Calculated properties

With HSE03, we obtain for Ba3Mg2Cu2As4 (P-3m1) a theoretical lowest direct bandgap of 1.041 eV and an optical transition energy (median) of 3.770 eV. With hybrid DFT (HSE06), we obtain for Sr4PBiS (I4mm) (at 3 GPa) a theoretical lowest direct bandgap of 1.264 eV and a harmonic mean of the directional hole effective masses of 0.531 m_e. With DD-r2SCANH, we obtain for ordered BaSi0.25Ge0.75N2 (P-4) a theoretical lowest direct bandgap of 4.278 eV. Calculations on MgHg2Zn3Se6 (Cm) with mBJ yield a theoretical lowest direct bandgap of 1.483 eV. Calculations on C10H24P2O4 (C2/m) (at 2 GPa) with CAM-B3LYP yield a theoretical lowest direct bandgap of 8.346 eV. With B1WC, we obtain for zinc thiogallate (P-3m1) (on the lattice of ZnIn2S4) a theoretical lowest direct bandgap of 1.269 eV. With HSE06@PBE, we obtain for MoSTe (P63mc) a theoretical lowest direct bandgap of 1.822 eV. With HSE06+D3(BJ), we obtain for CN6O (Pnma) (at 1 GPa) a theoretical lowest direct bandgap of 4.780 eV and an optical transition energy (median) of 7.776 eV. Calculations on Rb3Cs3Cd6AsP5 (P31m) with revPBE0 yield a theoretical lowest direct bandgap of 1.542 eV. With hybrid DFT (HSE06), we obtain for Na2CuAsO4 (P1) (remark: doubtful) a theoretical lowest direct bandgap of 2.191 eV. Calculations on hafnium oxysulfide (P213) (+3% uniaxial strain along [001]) with DFT (LDA) yield a theoretical lowest direct bandgap of 3.286 eV. Calculations on InAl5P2As4 (P3m1) (-0.5% biaxial strain in the (0001) plane) with DD-PBE0 yield a theoretical lowest direct bandgap of 1.816 eV and an optical transition energy (median) of 5.000 eV. With TASK, we obtain for Ca4ZnO5 (I4) a theoretical lowest direct bandgap of 5.114 eV. With hybrid DFT (HSE06), we obtain for BaSn2Te3 (P-3m1) (+2.4% uniaxial strain along [0001], other dimensions held) a theoretical lowest direct bandgap of 1.037 eV, a ΔE vs. the undeformed cell of 3.850 meV atom⁻¹ and a uniaxial stress (+ tensile, − compressive) of 1.458 GPa. Calculations on Cs4CdSc2Cl12 (R-3m) with DFT (r2SCAN) yield a theoretical lowest direct bandgap of 4.190 eV. Calculations on InGa6P7 (R3) with DFT (LDA) yield a theoretical lowest direct bandgap of 1.358 eV. Calculations on Mg2PbO4 (C2/m) with DFT (r2SCAN) yield a theoretical lowest direct bandgap of 2.041 eV. With hybrid DFT (HSE06), we obtain for ordered GaP0.6As0.4 (C2) a theoretical lowest direct bandgap of 2.219 eV and an optical transition energy (median) of 5.126 eV. When GaP0.6As0.4 (alloy, F-43m) is measured, the smallest direct gap is 2.16 eV (polycrystal, 1e+17 carriers per cm³, 300 K, electroreflectance). With mTASK, we obtain for Na2PtC6N6 (P-31m) (+1% biaxial strain in the (0001) plane) a theoretical lowest direct bandgap of 6.586 eV. Calculations on C2H2N4O12 (P21/c) (+2.4% biaxial strain in the (010) plane) with DD-RSH-CAM yield a theoretical lowest direct bandgap of 9.562 eV. With hybrid DFT (HSE06), we obtain for ordered AgAl0.5In0.5STe (C2) a theoretical lowest direct bandgap of 1.642 eV. Calculations on C10H8N2 (P21/c) (+3% uniaxial strain along [001]) with non-SCC DFTB+LJ (tight binding) yield a theoretical lowest direct bandgap of 4.020 eV. Calculations on ordered Mg0.5Cd0.25Zn0.25O (P3m1) (+1.2% biaxial strain in the (0001) plane) with GW (G₀W₀@r2SCAN) yield a theoretical lowest direct bandgap of 2.332 eV. Calculations on MgZnSe2 (I-42d) with HSE06@PBE yield a theoretical lowest direct bandgap of 2.955 eV. Calculations on sodium thiophosphate (Pmn21) with DFT (LDA) yield a theoretical lowest direct bandgap of 2.619 eV. In experiments on Na3PS4 (P-421c), the band gap is 4.05 eV (powder, UV-vis diffuse reflectance). With optB88-vdW, we obtain for AgS2TaO7 (Cmcm) (+1.6% biaxial strain in the (100) plane, other dimensions held) a theoretical lowest direct bandgap of 2.277 eV. With hybrid DFT (HSE06), we obtain for tin diselenide (P-3m1) (on the lattice of SnS2) a theoretical lowest direct bandgap of 1.921 eV. Experimentally, unstrained SnSe2 (CdI2 type (C6), P-3m1) has a smallest direct gap of 1.62 eV (direct transition, optical absorption). Calculations on hexagonal gallium phosphide (+2.25% shear strain between [1-100] and [11-20]) with hybrid DFT (HSE06) yield a theoretical lowest direct bandgap of 2.089 eV, a harmonic mean of the directional hole effective masses of 0.292 m_e, a ΔE vs. the undeformed cell of 1.854 meV atom⁻¹ and a τ of 1.307 GPa. In the lab, GaP (P63mc) shows a band gap of 2.19 eV (nanostructure, film, 10 K, photoluminescence excitation). In the lab, unstrained GaP (phase not stated) shows a hole mass of 0.6 m_e (4 K). Calculations on scandium nitride (P-6m2) with DFT (r2SCAN) yield a theoretical lowest direct bandgap of 0.193 eV. In experiments on ScN (rock-salt, Fm-3m), the smallest direct gap is 2.1 eV. Calculations on CaBi2O6 (P-31m) with MN15 yield a theoretical lowest direct bandgap of 4.713 eV. Calculations on HfSn2S3Se3 (R3) with PBE0 yield a theoretical lowest direct bandgap of 2.253 eV. With hybrid DFT (HSE06), we obtain for Pb3HgZn3S7 (R3m) (on the lattice of Cd3HgZn3S7) a theoretical lowest direct bandgap of 1.429 eV.